{"formula": "ScGaAl2N4", "sg": "Pm", "case": "Zn_{Ga} center, on 1 of 4 sublattice sites", "xc": "LDA", "remark": "doubtful: it includes the strain energy of another functional's geometry", "substitution energy [eV]": 2.61}
{"formula": "Mn2Fe2Co10NiPd", "sg": "I4/mmm", "xc": "PET-OMat-S (machine-learned potential)", "average volume per atom [Å^3/atom]": 11.4}
{"formula": "CaRbF3", "sg": "Pm-3m", "experiment": "a = 4.45 Å (cubic perovskite), density = 3.429 g/cm³ (cubic perovskite, 298 K, X-ray density)", "xc": "GGA-PBE", "lattice parameter along the a axis [Å]": 4.513, "theoretical density [g/cm^3]": 3.298, "mean nearest-neighbour (NN) spacing [Å]": 2.443, "average bond length from Ca to its 6 closest atoms [Å]": 2.256}
{"formula": "zincite (zinc oxide)", "case": "(10-10) slab, thickness t = 8.5 Å", "experiment": "ionisation energy = 7.82 eV ((10-10) face)", "xc": "GGA-PBEsol", "valence band maximum below the vacuum level [eV]": 5.79}
{"formula": "rutile-type rhodium dioxide", "xc": "GGA-PBEsol", "electronic density of states near the Fermi level (within about 0.2 eV) [states/eV per atom]": 0.601}
{"formula": "NbSSe", "sg": "P3m1", "case": "In_{Nb} center (site 1 of 4), 8.33% In-doped", "xc": "PBE+D3(BJ)", "remark": "doubtful", "electronic density of states near the Fermi level (within about 0.4 eV) [states/eV per atom]": 0.665}
{"formula": "NbVN2", "sg": "Pmma", "xc": "GGA-PBE", "lattice parameter along the a axis [Å]": 5.378, "lattice parameter b [Å]": 2.899, "c-axis length [Å]": 5.005}
{"formula": "GeTiO3", "sg": "R-3", "case": "sheet, 1 layer", "xc": "LDA", "EA [eV]": 4.02}